4H-elemental silver (biaxially strained by -1% in the (0001) plane) was studied in optB88-vdW (remark: doubtful), where its energy relative to the unstrained cell equals 2.398 meV/atom.
tetragonal Al$_4$GeSb$_2$Te [I$\bar{4}$2m, no. 121] was studied in PBEsol, where its volume equals 27.9 Å³ per atom.
orthorhombic ordered Rb$_{0.5}$Na$_{0.5}$Mg$_{0.25}$Zn$_{0.75}$As [Fmm2, no. 42] was studied in PBEsol, where its volume equals 24.5 Å³ per atom.
Within PET-OMAD-S (machine-learned potential), hexagonal zinc(II) oxide (ZnO) [P6$_3$/m, no. 176] is found to have a mean lattice thermal conductivity at 300 K of 9.368 W/(m K), a lattice thermal conductivity across the c axis at 300 K of 7.081 W/(m K), a lattice thermal conductivity along the c axis at 300 K of 13.94 W/(m K) and a mean lattice thermal conductivity at 300 K with a single isotope of each element of 9.644 W/(m K). In experiments on ZnO (P63mc), the thermal conductivity is 0.6 W/(cm K) and the thermal conductivity is 54 W/(m K) (single crystal, along c, 300 K). In experiments on ZnO (wurtzite, P63mc), the thermal conductivity is 60 W/(m K) (in the basal plane).
Within PBEsol, Cu4Ge2SeSTe4 [Cm] is found to have a bulk modulus of 63 GPa.
tetragonal CsCaSb [P4/nmm, no. 129] was studied in r²SCAN, where its mean electron effective mass equals 0.49 electron masses.
Within HSE06, cubic scandium mononitride (uniaxial strain ε = +3% along [111]) is found to have a lattice constant a of 4.521 Å, a density of 4.240 g/cm³, a mean distance to the nearest neighbour of 2.261 Å, a shortest distance from N to its first shell of neighbours of 2.261 Å, a longest distance from N to its first shell of neighbours of 2.261 Å and a mean transverse strain of -0.430 %. Measurements on unstrained ScN (B1, Fm-3m) find a density of 4.21 g/cm³. Measurements on unstrained ScN (NaCl type, Fm-3m) find a = 4.505 Å.
hexagonal Zn$_3$S$_2$Se [P6$_3$mc, no. 186] was studied in r2SCAN+D3(BJ)-ATM, where its formation energy equals -0.95 eV per atom.
monoclinic RaBaSrSe$_3$ [C2/m, no. 12] was studied in PET-MAD-S 1.6 (machine-learned potential), where its formation energy equals -2.32 eV per atom.
Within PET-OMat-S (machine-learned potential), orthorhombic B$_4$P$_2$AsSb [Amm2, no. 38] (7.5 GPa) is found to have a mean lattice thermal conductivity at 300 K of 232.4 W/(m K) and a mean lattice thermal conductivity at 300 K with a single isotope of each element of 276.0 W/(m K).
triclinic La$_3$AuS$_6$ [P$\bar{1}$, no. 2] (biaxially strained by -1.2% in the (001) plane) was studied in PET-OMat-S (machine-learned potential), where its lowest optical phonon at the zone centre (negative if imaginary) equals 30.64 cm⁻¹.
Within PET-OMat-S (machine-learned potential), rhombohedral MgCd$_2$InPd$_6$Si$_2$ [R3m, no. 160] is found to have a bulk modulus of 122 GPa.
Within MACE-MPA-0 (machine-learned potential), rhombohedral AlB$_4$P$_3$As$_2$ [R3m, no. 160] (6 GPa) is found to have a volume of 13.4 Å³ per atom.
Within PBEsol, monoclinic Sn$_7$S$_2$Se$_2$Te$_3$ [C2/m, no. 12] is found to have a volume of 27.5 Å³ per atom.
Within LDA, rhombohedral K$_2$LiAs [R3m, no. 160] is found to have a hole mass (harmonic mean over directions) of 0.359 m_e.
VCr7 [Pm-3] was studied in RPA@r2SCAN, where its formation energy equals 0.09 eV per atom.
Within r²SCAN, YSi2 [P6/mmm] (+1.6% uniaxial strain along [0001]) is found to have a lattice constant a of 4.069 Å, a lattice constant c of 4.045 Å, a density of 4.154 g/cm³, a mean distance to the nearest neighbour of 2.599 Å, a shortest distance from Si to its first shell of neighbours of 2.349 Å and a longest distance from Si to its first shell of neighbours of 2.349 Å. In the lab, unstrained YSi2 (P6/mmm) shows a = 3.85, c = 4.14 Å (diffraction). In the lab, unstrained YSi2 (hexagonal, P6/mmm) shows a density of 4.265 g/cm³ (X-ray).
Within r²SCAN, tetragonal ordered BeMg$_{0.5}$Cd$_{0.5}$Se$_2$ [I$\bar{4}$, no. 82] is found to have a mean electron effective mass of 0.22 electron masses.
orthorhombic ordered Al$_{0.5}$Ga$_{0.5}$N [Pmn2$_1$, no. 31] was studied in LDA, where its volume equals 10.9 Å³ per atom.
Within PBEsol, rhombohedral Ba$_2$AuP [R$\bar{3}$m, no. 166] is found to have a bulk modulus of 30 GPa.
lime (calcia) was studied in LDA, where its mean electronic relative permittivity equals 3.876, its long-wavelength refractive index (mean over directions) equals 1.969 and its birefringence (extraordinary less ordinary index) equals 0.000. In experiments on CaO (Fm-3m), the electronic permittivity is 3.4 (square of refractive index) and the refractive index is 1.8396 (cubic, single crystal, at 589 nm, 298 K).
Within MACE-MPA-0 (machine-learned potential), tetragonal YFe$_2$GeSi [I4mm, no. 107] is found to have a lowest optical phonon at the zone centre (negative if imaginary) of 110.1 cm⁻¹.
rhombohedral KScSe$_2$ [R$\bar{3}$m, no. 166] was studied in r²SCAN, where its formation energy equals -1.89 eV per atom.
orthorhombic Cd$_2$PbZnSTe$_3$ [Amm2, no. 38] (keeping the Cd$_2$HgZnSTe$_3$ lattice) was studied in PBEsol, where its density of states within about 0.2 eV of the Fermi level equals 0.271 states/eV per atom.
Within rVV10, monoclinic Be$_2$F$_3$I [Cm, no. 8] is found to have a formation energy of -2.59 eV per atom.
orthorhombic ordered In$_2$S$_2$Te$_{0.5}$Se$_{0.5}$ [Imm2, no. 44] was studied in r²SCAN, where its lowest optical phonon at the zone centre (negative if imaginary) equals 35.62 cm⁻¹, its mean electronic relative permittivity equals 4.966 and its long-wavelength refractive index (mean over directions) equals 2.228.
tetragonal K$_2$CdGeS$_4$ [I$\bar{4}$, no. 82] (keeping the K$_2$CdGeSe$_4$ lattice) was studied in DD-RSH-CAM, where its theoretical smallest direct gap equals 3.895 eV.
Within SevenNet-0 (machine-learned potential), W2CGe [R3m] is found to have an elastic constant C44 of 26.94 GPa, a Poisson's ratio (Hill average) of 0.399, a longitudinal speed of sound in a polycrystal of 3.807 km/s, a transverse speed of sound in a polycrystal of 1.560 km/s and an elastic Debye temperature of 222.3 K.
tetragonal Al$_2$GeS [I$\bar{4}$2d, no. 122] was studied in PET-MAD-S 1.6 (machine-learned potential), where its volume equals 21.8 Å³ per atom.
cubic Cs$_2$AgRhF$_6$ [Fm$\bar{3}$m, no. 225] was studied in HSE06, where its theoretical band gap equals 3.74 eV.
hexagonal copper gallium disulfide (CuGaS$_2$) [P6$_3$/mmc, no. 194] was studied in r²SCAN, where its formation energy equals -0.48 eV per atom.
trigonal GeSi$_2$ [P$\bar{3}$m1, no. 164] (biaxially strained by -3% in the (0001) plane) was studied in SCAN+rVV10, where its volume equals 19.6 Å³ per atom.